Calculated properties

r²SCAN+rVV10 gives the calcium aluminum nitride Ca3AlN3 (P21/c) a G of 54 GPa and an E-modulus of 139 GPa.
r²SCAN gives Ba2DySbO6 (Fm-3m) (remark: 4f levels left out) a theoretical VBM–CBM gap of 4.67 eV. As measured, it has a band gap of 4.52 eV (UV-Vis reflectance).
r²SCAN gives Ba8Hf6O19 (P4/mmm) a volume per atom of 15.9 Å3/atom.
r²SCAN+rVV10 predicts that GdAs31Te16Se32 (Cm) has a crystal density of 5.56 g/cm3, a decomposition energy ΔEd (compound minus competing phases) of 10 meV/atom and a cohesive energy of the solid of 2.97 eV per atom.
r²SCAN predicts that the samarium technetium silicide SmTc2Si2 (I4/mmm) (remark: 4f moments left out; the magnetic order is undecided) has a net magnetization of 0.21 Bohr magnetons per atom.
r²SCAN gives In14WN16 (Pmn21) a bulk modulus B of 126 GPa.
r²SCAN gives the lutetium tungsten nitride Lu5W2N5 (I4/mmm) an E_form of -1.64 eV per atom.
r²SCAN+rVV10 predicts that Co2NS4 (0 1 0) (Pca21) has a surface energy σ of 0.12 J m-2.
r²SCAN predicts that the lutetium copper zinc oxide LuCuZn2O4 (P-3m1) has a net magnetization of 0.00 Bohr magnetons per atom.
r²SCAN+rVV10 gives the (10-16) face of lanthanum iridium silicide La4Ir9Si2 (P-3m1) a surface energy σ of 2.09 J m-2.
r²SCAN predicts that the (2 0 -1) face of strontium zirconium nitride Sr2Zr5N8 (C2/m) has an E_vac − E_VBM of 3.86 eV.
r²SCAN+rVV10 predicts that gallium arsenate (P2/c) has an E_form of -1.70 eV per atom. Experiment gives GaAsO4 (P3121) a formation enthalpy of -240.6 kcal/mol, or -1.739 eV/atom (298 K).
r²SCAN+rVV10 gives Si2C2H (P3m1) a net magnetization of 0.00 Bohr magnetons per atom.
r²SCAN gives BeSn(BO3)2 (R-3) an E_form of -2.29 eV per atom.
the study of a defect (r²SCAN+rVV10, against HSE06's band edges) predicts that Si on P's site in ZnP3Cl2 (P2) has a formation energy of the defect with the Fermi level at mid-gap, under growth conditions that favour it of 1.87 eV.
r²SCAN gives Cu2VBr5 (I4/m) a theoretical VBM–CBM gap of 0.00 eV.
r²SCAN+rVV10 gives RaTa18Mo16As4 (P4/mmm) a crystal density of 12.69 g/cm3, a decomposition energy ΔEd (compound minus competing phases) of 26 meV/atom, a cohesive energy of the solid of 6.97 eV per atom and a Fermi-level density of states of 0.55 per eV per atom.
HSE06+D3 gives UGeTe4 (Cmc21) a theoretical VBM–CBM gap of 1.15 eV.
GGA-PBEsol gives HfRe3N6 (P63/mcm) a G of 136 GPa and an E-modulus of 344 GPa.
G0W0 from r²SCAN (with r²SCAN's spin-orbit coupling added) gives selenium dioxide (Ama2) a theoretical lowest direct energy gap at the G0W0 level including spin–orbit interaction of 5.96 eV and a theoretical G₀W₀+SOC gap difference Eg(direct) − Eg(fundamental) of 0.32 eV.
r²SCAN predicts that the titanium chromium carbide Ti3CrC4 (Cmmm) has a volume per atom of 9.8 Å3/atom.
derived from HSE06, and from the study of self-trapping (r²SCAN, with the carrier's self-interaction removed), with any spin-orbit correction predicts that strontium iodide (P42/mnm) has a theoretical conduction band minimum relative to the small hole polaron level, with any spin-orbit correction to Eg of 2.94 eV.
r²SCAN gives calcium thiosilicate (2 1 0) (Pnma) a surface energy σ of 0.65 J m-2.
r²SCAN+U gives Ce7Cu2O16 (Fddd) a bulk modulus B of 177 GPa.
r²SCAN+D4 gives Al2GeSiTe2 (P-3m1) a crystal density of 4.08 g/cm3 and a decomposition energy ΔEd (compound minus competing phases) of 3 meV/atom.
r²SCAN gives Ir3CuSn4 (Pmn21) an E_form of -0.20 eV per atom.
r²SCAN predicts that the (110) surface of Lu5Pd2Cu2 (I4/mmm) has a vacuum work function of 3.38 eV.
r²SCAN gives Nb5C4H (0 0 1) (I4/m) a vacuum work function of 3.60 eV.
r²SCAN+rVV10 predicts that Y2Al2Si2As (R-3m) has a crystal density of 4.06 g/cm3, a decomposition energy ΔEd (compound minus competing phases) of -6 meV/atom, a cohesive energy of the solid of 4.95 eV per atom and a Fermi-level density of states of 0.22 per eV per atom.
DD-RSH-CAM with spin-orbit coupling gives Na2Ge2Se5 (Pna21) a theoretical VBM–CBM gap of 2.97 eV.
r²SCAN gives the bismuth zinc rhenium oxide BiZnReO6 (P21212) a volume per atom of 13.8 Å3/atom.
r²SCAN predicts that barium tellurite (P21/m) has a bulk modulus B of 48 GPa.